| formula | symmetry | experimental value | functional | result |
|---|---|---|---|---|
| ScOCl | Pmmn, No. 59 | - | diffusion Monte Carlo on cohesion (with LDA's fixed nodes, against r2SCAN+rVV10) | cohesive energy correction ΔE_coh from diffusion quantum Monte Carlo -0.27 eV per atom |
| cotunnite-type BaBrCl | - | BaBrCl (Pnma): density 4.5 g/cm³ (Eu-doped) | r2SCAN+rVV10 | density ρ 4.54 g/cc; formation energy ΔEcp relative to the most competing phases -21 meV per atom; cohesive energy Ec 4.50 eV per atom |
| FeRuO4 | P21/c, No. 14 | - | r²SCAN | calculated E_gap 0.33 eV |
| Fe2Ni2Pt | P4/m, No. 83 | - | GGA-PBE | V/N 12.4 Å^3/atom |
| TaN | P-62m, No. 189 | density 14.1 g/cm³ (hexagonal, directly measured, not X-ray density), cohesive energy 7.8 eV per atom (hexagonal, atomization enthalpy at 298 K, thermochemical cycle) | r²SCAN | density ρ 14.25 g/cc; cohesive energy Ec 7.73 eV per atom; density of states at the Fermi energy 0.082 per eV per atom |
| ScHS | P63/mmc, No. 194 | - | GGA-PBE | formation energy from the elements -1.33 eV per atom |
| SrEuZr2O6 | Imm2 | - | r²SCAN | formation energy from the elements -3.57 eV per atom |
| B20 MnSi | P213, No. 198 | volume 11.82 Å³/atom (diffraction) | GGA-PBE | V/N 11.5 Å^3/atom |